Q: What does vdW-DF-cx give for AuScSSe (P3m1) (remark: doubtful: it includes the strain energy of another functional's geometry)?
A: The formation energy is -0.96 eV per atom.

Task: estimate the PET-OMat-S (machine-learned potential) result for SnPtSe4 (C2/m) (remark: doubtful: it includes the strain energy of another functional's geometry).
Answer: formation energy -0.37 eV per atom

Task: estimate the GGA-PBE result for Ca2SiCO6 (R32).
Answer: formation energy -2.50 eV per atom

Q: What does GGA-PBE give for KNbO3 (R-3)?
A: The formation energy is -2.56 eV per atom.
Experimentally, KNbO3 (orthorhombic perovskite, Amm2) has a formation enthalpy of -1336 kJ/mol, or -2.769 eV/atom (powder, 298 K, oxide melt solution calorimetry with thermochemical cycle).

Q: What does LDA give for a freestanding sheet of ordered Bi2S1.5Te1.5 (C2/m) (1 layer) (remark: doubtful: it includes the strain energy of another functional's geometry)?
A: The formation energy is -0.25 eV per atom.

Q: What does PET-MAD-S 1.6 (machine-learned potential) give for In8Al2P6Sb3As (Pm)?
A: The formation energy is -0.31 eV per atom.

Q: What does revPBE give for Mg3Zn3Te2Se4 (Cm) (remark: doubtful: it includes the strain energy of another functional's geometry)?
A: The formation energy is -0.83 eV per atom.

Task: estimate the SevenNet-0 (machine-learned potential) result for ordered Ta0.5Nb0.5C (C2/m).
Answer: formation energy -0.59 eV per atom